DFT results

LaY3Te4F4 (P2/m) by PBEsol (remark: doubtful: the gap is so narrow that the bands may be inverted) => hole mass (harmonic mean over directions) 0.341 m_e
Al5N2P2Sb (R3m) by r2SCAN => volume 17.3 Å³/atom
magnesium aluminum oxide Mg3Al2O6 (R3m) by r2SCAN => calculated smallest direct gap 4.526 eV
Ta-V compound Ta2V3 (Fmmm), under 8 GPa pressure by r2SCAN => lowest optical phonon at the zone centre (negative if imaginary) 59.01 cm⁻¹
Sr2IrO3 (Immm) by HSE06 (remark: without LO-TO splitting) => highest zone-center phonon frequency 811 cm-1
Cu-Al compound Cu3Al (P63/mmc) by LDA => volume 11.5 Å³/atom
NiAs-type SnCu by PET-MAD-S 1.6 (machine-learned potential) (remark: without LO-TO splitting) => highest zone-center phonon frequency 224 cm-1
copper gallium aluminum oxide Cu2GaAlO4 (Pmma) by r2SCAN+D3(BJ)-ATM (remark: doubtful) => hole mass (harmonic mean over directions) 2.044 m_e
Ta-Rh compound TaRh7 (Fm-3m) by WC => density of states within about 0.2 eV of the Fermi level 0.995 states/eV per atom
sodium copper arsenide Na2CuAs (Cmcm), [001] axis strained uniaxially by -2% by HSE06 => longest distance from As to its first shell of neighbours 2.340 Å, mean transverse strain 0.544 %
Mg-Hf-Ni compound MgHfNi4 (F-43m) by MACE-MPA-0 (machine-learned potential) => formation energy -0.43 eV/atom
potassium indium silver fluoride KInAg2F4 (Pm) by PBEsol => formation energy -1.64 eV/atom
lithium rhenium chloride Li2ReCl6 (R-3) by r2SCAN => net magnetic moment 0.33 μB/atom
NiPt2Te6 (R-3) by HSE06 => density of states within about 0.4 eV of the Fermi level 0.331 states/eV per atom
FeSi2 (P4/mmm), -2.4% biaxial strain in the (001) plane by MS2 => volume 11.8 Å³/atom; vs measured: unstrained FeSi2 (P4/mmm): volume 12.47 Å³/atom (diffraction)
ZnCdHg3STe4 (Cm) by r2SCAN+D3(BJ)-ATM => formation energy -0.34 eV/atom
bcc vanadium by LDA (VWN) => density of states within about 0.4 eV of the Fermi level 1.687 states/eV per atom
HfTiPd (P4/nmm), on the lattice of HfTiCu by PBEsol => lowest optical phonon at the zone centre (negative if imaginary) 81.88 cm⁻¹
calcium monophosphide (C2/m) by PBEsol => volume 21.7 Å³/atom
Cu2In2STeSe2 (C2) by LDA => formation energy -0.40 eV/atom
cesium potassium telluride CsKTe (P42/mmc) by MACE-MPA-0 (machine-learned potential) (remark: without LO-TO splitting) => highest zone-center phonon frequency 99 cm-1
HgGa4Sb4Te (R3m), [11-20] axis strained uniaxially by +2% by PET-OMat-S (machine-learned potential) (remark: without LO-TO splitting) => highest zone-center phonon frequency 207 cm-1
Au2SbAsS4 (P1), (010)-plane biaxial strain: -3% by HSE06 => calculated smallest direct gap 2.247 eV
LuTaS4 (P2/c) by r2SCAN => mean electron effective mass 1.20 m_e
HgSbP (R3m) by RPA@r2SCAN (remark: doubtful: it includes the strain energy of another functional's geometry) => formation energy 0.16 eV/atom
ScRhZn4 (F-43m), +2.4% uniaxial strain along [001], other dimensions held by LDA => calculated band gap 0.32 eV
Mg2SnSiAs4 (I-4) by PET-OMAD-S (machine-learned potential) => volume 25.4 Å³/atom
magnesium cadmium zinc oxide Mg2CdZnO4 (P-4m2) by r2SCAN => mean electron effective mass 0.29 m_e
rubidium tin phosphide Rb4SnP2 (R-3m) by PBEsol+D3(BJ) => density of states within about 0.2 eV of the Fermi level 1.185 states/eV per atom
vanadium niobium molybdenum phosphide VNbMoP3 (R3), (0001)-plane biaxial strain: -1.6% by r2SCAN+D3(BJ)-ATM => density of states within about 0.2 eV of the Fermi level 0.486 states/eV per atom, energy relative to the unstrained cell 6.930 meV/atom, mean in-plane stress, positive in tension -4.858 GPa
BaBiSe3 (Imma) by HSE06 => calculated band gap 0.00 eV; vs measured: BaBiSe3 (orthorhombic BaBiSe3 type, P212121): band gap 0.9 eV (powder, 300 K, diffuse reflectance)
tin carbide Sn5C (P-6m2) by HSE06 => volume 28.3 Å³/atom